Calculated properties

SCAN+rVV10 run on CSi₃ (space group No. 187), +1.5% biaxial strain in the (0001) plane finished: volume = 15 Å³ per atom
r2SCAN+SOC run on SrYAuSe₃ (space group No. 63) finished: volume = 25 Å³ per atom
DFT-r2SCAN run on SnSi2 (space group I-4m2), +2% biaxial strain in the (001) plane finished: volume = 25 Å³ per atom
r2SCAN+SOC run on Al5P3BiSb (space group R3m) finished: volume = 24 Å³ per atom
MACE-MPA-0 (machine-learned potential) run on MoH (space group P63/mmc) finished: volume = 9 Å³ per atom
DFT-HSE06 run on InAu₂Sb (space group No. 166), +0.8% uniaxial strain along [1-100] finished: volume = 23 Å³ per atom
DFT-r2SCAN run on PbGe₄C (space group No. 156) finished: volume = 21 Å³ per atom
DFT-r2SCAN run on Mg₆Ga₃SiGe₂ (space group No. 5) finished: volume = 20 Å³ per atom
r2SCAN+SOC run on K₄Cu₃Ag (space group No. 25) finished: volume = 33 Å³ per atom
DFT (LDA) run on KRbTlI₃ (space group No. 15) finished: volume = 41 Å³ per atom
MS-B86bl run on tin disulfide (space group No. 60) finished: volume = 23 Å³ per atom
r2SCAN+D4 run on RbAg₃Te₂ (space group No. 164), +1.6% biaxial strain in the (0001) plane finished: volume = 35 Å³ per atom [experiment: unstrained RbAg3Te2 (C2/m): volume 28.47 Å³/atom (diffraction)]
DFT-r2SCAN run on CaNbNO₂ (space group No. 99) finished: volume = 14 Å³ per atom
DFT-r2SCAN run on AgInSiSe₄ (space group No. 82) finished: volume = 26 Å³ per atom
optPBE-vdW run on Mg₃IrNi₂In₃ (space group No. 189) finished: volume = 18 Å³ per atom
DFT-r2SCAN run on Cd₃S₂Se (space group No. 186) finished: volume = 27 Å³ per atom
DFT-PBEsol run on ordered Ti₀.₅Zr₀.₅Mo₂ (space group No. 216) finished: volume = 17 Å³ per atom
DFT-PBEsol run on CuPbSb (space group No. 198) finished: volume = 23 Å³ per atom
PET-MAD-S 1.6 (machine-learned potential) run on TlHF₂ (space group No. 166), +1% uniaxial strain along [0001] finished: volume = 19 Å³ per atom
optPBE-vdW run on Li₂AuCu₃ (space group No. 123) finished: volume = 14 Å³ per atom
WC run on mercury telluride (space group No. 216), -1.2% biaxial strain in the (001) plane finished: volume = 35 Å³ per atom [experiment: unstrained HgTe (F-43m): volume 34.01 Å³/atom (diffraction)]
WC run on ordered CdGe₀.₅Si₀.₅Sb₂ (space group No. 82) finished: volume = 30 Å³ per atom
DFT-r2SCAN run on ordered Ge₀.₂₅Sn₀.₅Si₀.₂₅O₂ (space group No. 35) finished: volume = 10 Å³ per atom
DFT-PBEsol run on Sn4RuP4 (space group P1) finished: volume = 22 Å³ per atom
MS0 run on WNi₃Cd₂ (space group No. 123) finished: volume = 14 Å³ per atom
DFT (LDA) run on CClN (space group Pmmn), at 1.5 GPa finished: volume = 16 Å³ per atom [experiment: CClN (Pmmn) at ambient pressure: volume 21.63 Å³/atom (diffraction)]
DFT-HSE06 run on ZrRu₃B (space group No. 221) finished: volume = 14 Å³ per atom
DFT-r2SCAN run on Ga3PAs2 (space group I-4m2) finished: volume = 22 Å³ per atom
DFT-PBEsol run on SrBePH (space group No. 156) finished: volume = 15 Å³ per atom
r2SCAN+D3(BJ) run on ZrTiTe4 (space group C2/m), at 1 GPa finished: volume = 28 Å³ per atom
DFT-HSE06 run on V6RhPd (space group Pm-3) finished: volume = 13 Å³ per atom
PET-OMAD-S (machine-learned potential) run on CsMgZn₃As₃ (space group No. 25) finished: volume = 23 Å³ per atom